Simulation summary

formula  space group  theory  result  experimental value
Mg<sub>2</sub>Si<sub>2</sub>As<sub>3</sub>P  No. 5  fully quasi-harmonic phonons in HSE06 (with r2SCAN's k-mesh correction)  α<sub>V</sub>/3 (300 K, full QHA, HSE06) 4.2 10⁻⁶/K  -
iron mononitride (FeN)  No. 216  HSE  α<sub>V</sub>/3 (300 K, full QHA, HSE06) 2.8 10⁻⁶/K; proportion of the positive thermal expansion contribution cancelled by negative-Grüneisen phonons at 300 K in HSE06 26 %  -
calcium ferrite-type CaAl<sub>2</sub>O<sub>4</sub>  -  fully quasi-harmonic phonons in HSE06 (with r2SCAN's k-mesh correction)  α<sub>V</sub>/3 (300 K, full QHA, HSE06) 8.6 10⁻⁶/K  CaAl2O4 (P21/c): linear thermal expansion coefficient 6.5 10⁻⁶/K (273 to 1073 K)
In<sub>8</sub>NiSc<sub>2</sub>  No. 123  fully quasi-harmonic phonons in HSE06 (with r2SCAN's k-mesh correction)  α<sub>V</sub>/3 (300 K, full QHA, HSE06) 20.9 10⁻⁶/K  -
Zn<sub>3</sub>MgSe<sub>4</sub>  No. 215  fully quasi-harmonic phonons in HSE06 (with r2SCAN's k-mesh correction)  α<sub>V</sub>/3 (300 K, full QHA, HSE06) 7.9 10⁻⁶/K  -
perovskite gadolinium scandate  -  HSE  α<sub>V</sub>/3 (300 K, full QHA, HSE06) 8.0 10⁻⁶/K; proportion of the positive thermal expansion contribution cancelled by negative-Grüneisen phonons at 300 K in HSE06 0.00 %  linear thermal expansion coefficient 10.2 10⁻⁶/K (orthorhombic perovskite, 298 to 1273 K, X-ray diffraction)
FeB-type titanium monosilicide  No. 62  fully quasi-harmonic phonons in HSE06 (with r2SCAN's k-mesh correction)  α<sub>V</sub>/3 (300 K, full QHA, HSE06) 7.7 10⁻⁶/K  linear thermal expansion coefficient 8.8 10⁻⁶/K (293 to 643 K)
CuHg2AlS4  I-4  fully quasi-harmonic phonons in HSE06 (with r2SCAN's k-mesh correction)  α<sub>V</sub>/3 (300 K, full QHA, HSE06) 8.8 10⁻⁶/K  -
Nb<sub>3</sub>AsTe<sub>3</sub>  No. 176  fully quasi-harmonic phonons in HSE06 (with r2SCAN's k-mesh correction)  α<sub>V</sub>/3 (300 K, full QHA, HSE06) 9.3 10⁻⁶/K  -
zinc aluminate spinel  No. 227  fully quasi-harmonic phonons in HSE06 (with r2SCAN's k-mesh correction)  α<sub>V</sub>/3 (300 K, full QHA, HSE06) 5.9 10⁻⁶/K  linear thermal expansion coefficient 8.7 10⁻⁶/K (spinel, listed for 800 °C)
defect chalcopyrite zinc thiogallate  -  fully quasi-harmonic phonons in HSE06 (with r2SCAN's k-mesh correction)  α<sub>V</sub>/3 (300 K, full QHA, HSE06) 8.0 10⁻⁶/K  -
ZnMgO<sub>2</sub>  No. 156  fully quasi-harmonic phonons in HSE06 (with r2SCAN's k-mesh correction)  α<sub>V</sub>/3 (300 K, full QHA, HSE06) 4.9 10⁻⁶/K  -
CaFe2O4-type strontium indate  -  fully quasi-harmonic phonons in HSE06 (with r2SCAN's k-mesh correction)  α<sub>V</sub>/3 (300 K, full QHA, HSE06) 10.0 10⁻⁶/K  -
perovskite calcium hafnate  -  fully quasi-harmonic phonons in HSE06 (with r2SCAN's k-mesh correction)  α<sub>V</sub>/3 (300 K, full QHA, HSE06) 8.4 10⁻⁶/K  linear thermal expansion coefficient 7.28 10⁻⁶/K (298 to 1273 K)
Ti<sub>4</sub>AlN<sub>3</sub> MAX phase  -  fully quasi-harmonic phonons in HSE06 (with r2SCAN's k-mesh correction)  α<sub>V</sub>/3 (300 K, full QHA, HSE06) 7.1 10⁻⁶/K  linear thermal expansion coefficient 9.7 10⁻⁶/K (dilatometry)
FeB-type hafnium monosilicide  -  fully quasi-harmonic phonons in HSE06 (with r2SCAN's k-mesh correction)  α<sub>V</sub>/3 (300 K, full QHA, HSE06) 7.5 10⁻⁶/K  -
scheelite-type SrMoO4  I41/a  fully quasi-harmonic phonons in HSE06 (with r2SCAN's k-mesh correction)  α<sub>V</sub>/3 (300 K, full QHA, HSE06) 15.4 10⁻⁶/K  linear thermal expansion coefficient 11.5 10⁻⁶/K (powder, 298 to 1273 K, high-temperature X-ray diffraction)
chalcopyrite ZnGeAs2  I-42d  fully quasi-harmonic phonons in HSE06 (with r2SCAN's k-mesh correction)  α<sub>V</sub>/3 (300 K, full QHA, HSE06) 7.1 10⁻⁶/K  -
wurtzite-stannite MgCu<sub>2</sub>SiSe<sub>4</sub>  -  fully quasi-harmonic phonons in HSE06 (with r2SCAN's k-mesh correction)  α<sub>V</sub>/3 (300 K, full QHA, HSE06) 11.1 10⁻⁶/K  -
chalcopyrite copper aluminum telluride  -  fully quasi-harmonic phonons in HSE06 (with r2SCAN's k-mesh correction)  α<sub>V</sub>/3 (300 K, full QHA, HSE06) 10.3 10⁻⁶/K  linear thermal expansion coefficient 9.13 10⁻⁶/K (chalcopyrite, powder, 298 K, average over directions, (2a+c)/3, X-ray diffraction)
Ga<sub>2</sub>SbP  No. 115  fully quasi-harmonic phonons in HSE06 (with r2SCAN's k-mesh correction)  α<sub>V</sub>/3 (300 K, full QHA, HSE06) 6.3 10⁻⁶/K  -
Ta<sub>3</sub>Te<sub>2</sub>  No. 139  fully quasi-harmonic phonons in HSE06+D3 (with r2SCAN's k-mesh correction)  α<sub>V</sub>/3 (300 K, full QHA, HSE06) 8.4 10⁻⁶/K  -
AlGaTe<sub>3</sub>  No. 9  fully quasi-harmonic phonons in HSE06 (with r2SCAN's k-mesh correction)  α<sub>V</sub>/3 (300 K, full QHA, HSE06) 10.7 10⁻⁶/K  -
magnesium zirconate (MgZrO<sub>3</sub>)  No. 148  fully quasi-harmonic phonons in HSE06 (with r2SCAN's k-mesh correction)  α<sub>V</sub>/3 (300 K, full QHA, HSE06) 9.0 10⁻⁶/K  -